{"compound": "Ta4WSe2", "space_group": "#139", "method": "r2SCAN+D4", "cell volume per atom [Å³ per atom]": 18.6}
{"compound": "Mg4SbTe2Br", "space_group": "#121", "method": "r2SCAN+rVV10", "cell volume per atom [Å³ per atom]": 32.8}
{"compound": "K2VSbSe2S3", "space_group": "#11", "method": "r2SCAN+rVV10", "cell volume per atom [Å³ per atom]": 28.6}
{"compound": "H2TeO4", "space_group": "#14", "method": "r2SCAN+rVV10", "cell volume per atom [Å³ per atom]": 9.2}
{"compound": "PbICl", "space_group": "#129", "method": "r2SCAN+rVV10", "cell volume per atom [Å³ per atom]": 30.4}
{"compound": "ZnTiV2O8", "space_group": "#12", "method": "DFT-HSE06", "cell volume per atom [Å³ per atom]": 12.2}
{"compound": "NaHf8Cu4Si8As4Te2Se2Cl", "space_group": "P4/nmm", "method": "r2SCAN+rVV10", "cell volume per atom [Å³ per atom]": 17.8}
{"compound": "Ca2HfZrN4", "space_group": "#10", "method": "DFT-r2SCAN", "cell volume per atom [Å³ per atom]": 13.1}
{"compound": "BaBe3B", "space_group": "#194", "method": "DFT-r2SCAN", "cell volume per atom [Å³ per atom]": 16.3}
{"compound": "Ti16Ge5N12", "space_group": "#187", "method": "DFT-PBEsol", "cell volume per atom [Å³ per atom]": 11.1}
{"compound": "Mg2InAsTe2", "space_group": "#186", "method": "r2SCAN+rVV10", "cell volume per atom [Å³ per atom]": 31.5}
{"compound": "Cs2Hf4Ta2N9", "space_group": "#12", "method": "r2SCAN+rVV10", "cell volume per atom [Å³ per atom]": 15.4}
{"compound": "Tl2Ti5O11", "space_group": "P21/m", "method": "r2SCAN+U+rVV10", "cell volume per atom [Å³ per atom]": 17.0}
{"compound": "Sm2LuMnO6", "space_group": "#14", "method": "r2SCAN+U", "cell volume per atom [Å³ per atom]": 13.0}
{"compound": "Li2C2", "space_group": "#71", "method": "r2SCAN+rVV10", "cell volume per atom [Å³ per atom]": 11.5, "measured": "volume = 11.99 Å³/atom (diffraction)"}
{"compound": "MgBeSn2P4", "space_group": "#82", "method": "r2SCANh", "cell volume per atom [Å³ per atom]": 22.2}